When a neutral vacant tantalum site (Va_{Ta}) in Fe4TaV in F-43m (24-atom cell) is calculated with PBEsol+SOC (remark: doubtful: the result may owe much to the strain of another method's geometry), the net spin moment of the cell is 20.89 μB and the largest spin moment on one atom is 1.776 μB.

We ran r2SCAN+SOC on a bismuth-for-tin substitution (Bi_{Sn}) in Pt9ScSn2 in P4/mmm (1 in 4) (remark: doubtful: it includes the strain energy of another functional's geometry) and found that its substitution energy is 1.9 eV.

When Lu substituting for Ti (11-fold site) in Ti2Sn in P63/mmc (25% Lu) is calculated with WC+SOC, the density of states within about 0.4 eV of the Fermi level is 1.034 states/eV per atom.

When a (110)-oriented Fe2Ni2PdPt surface in P4/mmm (7.4 Å film) is calculated with EAM (force field), the surface energy is 2.0 J/m².

When a neutral vacant aluminum site (Va_{Al}) (site 5 of 5) in Al5As3BN3 in P3m1 (48-atom cell, from the pure elements) is calculated with r2SCAN+D4 (remark: doubtful: it includes the strain energy of another functional's geometry), the formation energy is 0.1 eV.

We ran DFT-HSE06 on an indium-for-antimony substitution (In_{Sb}) in NPtSbSr2 in P4/mmm (1 in 6) and found that its substitution energy is 1.5 eV.

We ran HISS+SOC on a (0001)-oriented Mo4Nb2W3 surface in P-3m1 (16.6 Å film) and found that its theoretical band gap is 0.0 eV.

We ran rVV10 on a chromium-for-tantalum substitution (Cr_{Ta}) (site 1 of 2) in 6R-Se2Ta (1 in 8) (remark: doubtful: the cells may differ in a second way, such as a distortion that only some of them made, so their differences needn't come from the stated change) and found that its density of states within about 0.4 eV of the Fermi level is 0.496 states/eV per atom.

We ran DFT-HSE06 on a neutral antimony interstitial (Sb_{i}) in Ag4As3SbSr2 in P-4m2 (30-atom cell, from the pure elements) (remark: doubtful: it includes the strain energy of another functional's geometry) and found that its formation energy is 1.9 eV.

When Au2GaSb in I-42d is calculated with DFT-r2SCAN (remark: doubtful: it includes the strain energy of another functional's geometry), the formation energy is 0.0 eV per atom.

When a (100)-oriented BeMgO4Zn2 surface in I-42m (8.8 Å film) is calculated with DFT-HSE06, the theoretical band gap is 2.1 eV.

When Ir4CuAuZn6 in C2/m is calculated with DFT-PBEsol (remark: doubtful: it relaxed to a cell whose proportions differ from the given one's by over 8%), the bulk modulus is 201 GPa.

We ran BLYP on the (010) surface of TiMo in Pmmn (8.9 Å film) and found that its work function is 3.6 eV.

Experimentally, undoped MgSe (zincblende, F-43m) has a band gap of 4.0 eV. When a germanium-for-selenium substitution (Ge_{Se}) in wurtzite MgSe (1 in 24) is calculated with WC, the theoretical widest gap near the Fermi level is 0.970 eV and the theoretical gap between filled and empty levels is 0.000 eV.

Measurements on CuTe2Y (low-temperature trigonal, P-3m1) find a band gap of 0.6 eV (ceramic). We ran DFT-r2SCAN on CuTe2Y in P2/m and found that its theoretical widest gap near the Fermi level is 0.439 eV and its theoretical gap between filled and empty levels is 0.439 eV.

When a (110)-oriented BaGeP2 surface in I-42d (5.1 Å film) is calculated with DFT-HSE06, the ionization energy is 4.5 eV.

We ran DFT-r2SCAN on Al3GaNi8Sc2Ti2 in Cm and found that its formation energy is -0.6 eV per atom.

When a (110)-oriented SScSe surface in C2/m (14.5 Å film) is calculated with DFT (LDA), the theoretical band gap is 0.6 eV.

When a silicon-for-oxygen substitution (Si_{O}) (4-fold site) in BaO3Zr in I4/mcm (1 in 24) is calculated with DFT-r2SCAN, the net spin moment of the cell is 2 μB and the largest spin moment on one atom is 0.743 μB.

When a gold-for-copper substitution (Au_{Cu}) in Co5Cu2Ru in P-6m2 (25% Au) is calculated with DFT-r2SCAN, the density of states within about 0.4 eV of the Fermi level is 0.824 states/eV per atom, the spin polarisation near the Fermi level is -48.82 %, the net spin moment of the cell is 19.96 μB and the largest spin moment on one atom is 1.952 μB.

We ran DFT-PBEsol on Cd4Se2Te3Zn in Imm2 and found that its hole mass (harmonic mean over directions) is 0.156 m_e, its shear modulus (Hill average) is 16.10 GPa, its Young's modulus (Hill average) is 43.36 GPa, its Poisson's ratio (Hill average) is 0.346 and its longitudinal speed of sound in a polycrystal is 3.446 km/s.

When a (100)-oriented GeHfO4 surface in P4/nbm (10.2 Å film) is calculated with TASK, the electron affinity is 2.5 eV.

When a neutral Bi-on-Ca antisite (site 1 of 2) in Ca2SnBiO6 in R3 (30-atom cell, from the pure elements) is calculated with DFT-PBEsol, the formation energy is 3.5 eV.

When a bismuth-for-arsenic substitution (Bi_{As}) (site 6 of 6) in As6Ga8PSb in Pm (1 in 12) is calculated with TASK, the theoretical widest gap near the Fermi level is 0.892 eV and the theoretical gap between filled and empty levels is 0.892 eV.

We ran DFT-HSE06 on a (101)-oriented CuGa5Ti4 surface in P4/m (13.1 Å film) and found that its work function is 3.8 eV.

When CuS3Sb in C2/m is calculated with DFT-PBEsol, the formation energy is 0.0 eV per atom.

We ran r2SCAN+SOC on a (100)-oriented IrLaRhSb2 surface in P4/nmm (6.8 Å film) and found that its density of states within about 0.2 eV of the Fermi level is 0.737 states/eV per atom.

We ran DFT-PBEsol on a (010)-oriented MoNb2TaW2 surface in Amm2 (4.5 Å film) and found that its work function is 4.6 eV.

When a neutral phosphorus-on-aluminum antisite (P_{Al}) (site 1 of 6) in Al3NP2 in P3m1 (48-atom cell) is calculated with DFT-PBEsol (remark: doubtful), the net spin moment of the cell is 0.315 μB and the largest spin moment on one atom is 0.051 μB.

We ran DFT-PBEsol on CsF6KSi in F-43m and found that its volume is 17 Å³ per atom.

When a (10-10)-oriented Sb2SnTi6 surface in P-62m (18.6 Å film) is calculated with DFT (LDA) (remark: doubtful: it includes the strain energy of another functional's geometry), the surface energy is 1.8 J/m².

When a (100)-oriented OPoSr2 surface in P4/nmm (9.6 Å film) is calculated with DFT-HSE06, the mean distance to the nearest neighbour is 2.607 Å, the distance between the film's outermost nuclei is 7.502 Å and the shortest distance between two atoms is 2.279 Å.